| crystal | space group | method | volume [Å³ per atom] | experiment |
|---|---|---|---|---|
| ordered CdS0.2Se0.2Te0.6 | Cm, no. 8 | DFT (r2SCAN) | 31.7 | - |
| Ba2AuCu | Amm2, no. 38 | PET-OMat-S (machine-learned potential) | 33.9 | - |
| VIr3 | P63/mmc | hybrid DFT (HSE06) | 13.6 | VIr3 (Pm-3m): volume = 13.85 Å³/atom (diffraction) |
| ZrCu2In | Fm-3m, no. 225 | DFT (r2SCAN) | 16.3 | volume = 16.15 Å³/atom (diffraction) |
| PtO2 | Pa-3 | SevenNet-l3i5 (machine-learned potential) | 10.4 | - |
| AgAuCu4Ga2Te8 | Imm2, no. 44 | hybrid DFT (HSE06) | 27.6 | - |
| TiVN | P2_1/c, no. 14 | SevenNet-l3i5 (machine-learned potential) | 11.4 | - |
| Ca2Bi2O7 | Imma, no. 74 | SevenNet-0 (machine-learned potential) | 14.8 | - |
| ordered FeSi0.25Ge0.75 | Im-3m, no. 229 | DFT-PBEsol | 11.4 | - |
| ordered LaRuGe0.5Si0.5 | P4mm, no. 99 | HSE12 | 21.8 | - |
| Cs4ZnAs2 | R-3m, no. 166 | DFT (r2SCAN) | 45.9 | - |
| Ti4SiN2 | Cmcm, no. 63 | DFT-PBEsol | 11.9 | - |
| PtZnIn | F-43m | PET-OMAD-S (machine-learned potential) | 19.4 | - |
| NbMo2SSe5 | Cm, no. 8 | r2SCAN+D3(BJ) | 20.4 | - |
| NaSbS2 (sodium antimony disulfide) | C2/m, no. 12 | DFT-PBEsol | 22.3 | NaSbS2 (P-1): volume = 23.95 Å³/atom (diffraction) |
| Cd3Se2Te | Fdd2, no. 43 | DFT-PBEsol | 30.0 | - |